Calculated properties

Q: What does DFT-r2SCAN give for TaZrPbTlO6 (Pmn2_1)?
A: The theoretical least direct gap is 2.88 eV.

Q: What does r2SCAN+U+rVV10 give for CuBF5 (P-1)?
A: The theoretical least direct gap is 3.41 eV.

Q: What does DFT-HSE06 give for ZnSi3P2 (I-4m2)?
A: The theoretical least direct gap is 0.71 eV.

Q: What does DFT-HSE06 give for Cu3PSe3S (Cm)?
A: The theoretical least direct gap is 1.51 eV, the density is 5.10 g/cm³ and the energy above competing phases is 15 meV/atom.

Q: What does HSE06+D3 give for (SF3)(BF4) (trifluorosulfonium tetrafluoroborate) (P-4)?
A: The theoretical least direct gap is 7.78 eV, the density is 2.07 g/cm³ and the energy above competing phases is 10 meV/atom.

Task: estimate the DFT-HSE06 result for SnBe2GeP4 (I-4).
Answer: theoretical least direct gap 1.83 eV, theoretical band gap with spin-orbit coupling 1.58 eV, density 3.73 g/cm³ and energy above competing phases 18 meV/atom

Q: What does r2SCAN+rVV10 give for SnIn2MgAs4 (I-42m)?
A: The theoretical least direct gap is 0.64 eV.

Q: What does DFT-HSE06 give for SnZrO4 (I4_1md)?
A: The theoretical least direct gap is 4.05 eV and the theoretical band gap with spin-orbit coupling is 4.05 eV.

Task: estimate the HSEsol result for SnTiCd2O6 (P2_1/c).
Answer: theoretical least direct gap 3.97 eV, density 7.23 g/cm³ and energy above competing phases 30 meV/atom

Task: estimate the r2SCAN+U result for NaNiO2 (sodium nickel oxide) (C2/m).
Answer: theoretical least direct gap 1.03 eV

Q: What does r2SCAN+U give for Rh2CoCu3O6 (P-3m1)?
A: The theoretical least direct gap is 1.26 eV.

Task: estimate the DFT-HSE06 result for Co2NiCaO6 (Cm).
Answer: theoretical least direct gap 3.02 eV

Q: What does DFT-HSE06 give for SrO (strontium oxide) (P6_3/mmc)?
A: The theoretical least direct gap is 4.93 eV.
When SrO (Fm-3m) is measured, the smallest direct gap is 5.79 eV (at X, at an unstated temperature, by optical measurements, on a single crystal).

Task: estimate the DFT-HSE06 result for InBr3 (indium(III) bromide) (Fddd).
Answer: theoretical least direct gap 3.72 eV

Q: What does r2SCAN+U give for SnNiSi2O7 (C2)?
A: The theoretical least direct gap is 3.95 eV and the theoretical band gap with spin-orbit coupling is 3.86 eV.

Task: estimate the DFT-HSE06 result for Ti4Cu12SiO16 (I23).
Answer: theoretical least direct gap 3.60 eV, density 3.18 g/cm³ and energy above competing phases 85 meV/atom